First-principles data

At the r²SCAN level, the sodium vanadium niobium oxide Na2VNbO6 [#225] shows a volume of 11.2 Å³ per atom.
According to PBEsol, the lithium sulfide LiS [#194] has a volume of 15.8 Å³ per atom.
According to PBE+D3(BJ), 1T-Se2Ti [#164] (ε_biax = -1.6% in the (0001) plane) has a volume of 20.0 Å³ per atom. Experimentally, unstrained Se2Ti (P-3m1) has a volume of 21.60 Å³/atom (diffraction).
At the AM05 level, Fe [#225] (remark: doubtful) shows a volume of 9.8 Å³ per atom. Measurements on Fe (Im-3m) find a volume of 11.78 Å³/atom (298 K, diffraction).
According to SevenNet-l3i5 (machine-learned potential), the titanium oxide TiO2 [#194] has a volume of 24.8 Å³ per atom. Experimentally, TiO2 (P42/mnm) has a volume of 10.41 Å³/atom (diffraction).
According to PBEsol, Hg6SeTe5 [#10] has a volume of 26.8 Å³ per atom.
At the PBE level, CoAg [Pm-3m] shows a volume of 14.5 Å³ per atom.
At the PBE+U level, the cobalt oxide CoO [#119] shows a volume of 12.3 Å³ per atom. Measurements on CoO (Fm-3m) find a volume of 9.71 Å³/atom (diffraction).
According to MACE-MPA-0+D3(BJ) (machine-learned potential), the cadmium indium aluminum oxide CdInAlO4 [#160] (ε_biax = -0.8% in the (11-20) plane) has a volume of 12.3 Å³ per atom.
According to SevenNet-l3i5 (machine-learned potential), the magnesium cadmium mercury telluride Mg3CdHg2Te6 [#6] has a volume of 35.8 Å³ per atom.
At the r²SCAN level, the cadmium arsenide CdAs [#225] shows a volume of 22.0 Å³ per atom.
According to PET-OMat-S (machine-learned potential), Hf2Ta [P-3m1] has a volume of 21.0 Å³ per atom.